First-principles data

compound  space group  system  method  remark  result  measured
rock-salt hafnium(III) nitride  -  -  revPBE  -  volume 11.9 Å³/atom  volume 11.53 Å³/atom (diffraction)
Au2PdAg  F-43m  -  EAM (force field)  without LO-TO splitting  top optical phonon 152 cm-1  -
SnPtSe2S2  -  isolated sheet, strained +3% along both in-plane axes  MACE-MPA-0+D3(BJ) (machine-learned potential)  without LO-TO splitting  top optical phonon 302 cm-1  -
Sn2GeSi5  P3m1  -  r2SCAN  -  density of states within about 0.2 eV of the Fermi level 0.179 states/eV per atom  -
RuPtMn2  F-43m  -  WC  not the ground state; doubtful: it includes the strain energy of another functional's geometry  energy of formation 0.23 eV/atom  -
PtNi3Si4  Pm  +0.5% biaxial strain in the (001) plane  LAK  -  density of states within about 0.2 eV of the Fermi level 0.245 states/eV per atom  -
CSn2N4  Pm  -  PET-MAD-S 1.6 (machine-learned potential)  without LO-TO splitting  top optical phonon 1302 cm-1  -
Pb2ZrHfO6  P4/mmm  at 9 GPa  PBE  -  computed band gap 2.48 eV  -
CoNi2Pd  P2/m  -  PBEsol  -  volume 11.6 Å³/atom  -
tantalum monophosphide (TaP)  I41md  -  r2SCAN  -  shear modulus (Hill average) 123.4 GPa; Young's modulus (Hill average) 310.6 GPa; energy relative to the WC type structure -1.62 meV/atom; Poisson's ratio (Hill average) 0.259; longitudinal speed of sound in a polycrystal 5.826 km/s; transverse speed of sound in a polycrystal 3.324 km/s  -
In5GaSe6  -  isolated sheet, strained -0.75% along both in-plane axes  PBE0@PBE  doubtful  ionization energy 6.72 eV  -
lanthanum silver oxysulfide (LaAgOS)  P3m1  -  PBEsol  -  volume 21.4 Å³/atom  LaAgOS (P4/nmm): volume 18.53 Å³/atom (diffraction)